{"compound": "magnesium zinc tin oxide MgZnSn2O6", "space_group": "Cm, #8", "method": "PBE", "volume [A^3/atom]": 13.1}
{"compound": "tin tungsten sulfide SnWS5", "space_group": "C2, #5", "method": "PBEsol", "volume [A^3/atom]": 32.4}
{"compound": "strontium hafnium tin oxide Sr2HfSnO6", "space_group": "P4/m, #83", "system": "+2% biaxial strain in the (001) plane", "method": "LDA", "volume [A^3/atom]": 13.5}
{"compound": "rhombohedral TiBaO3", "system": "-3% biaxial strain in the (0001) plane", "method": "MACE-MPA-0 (machine-learned potential)", "volume [A^3/atom]": 12.8, "measured": "unstrained TiBaO3 (R3m): volume 12.83 Å³/atom (diffraction)"}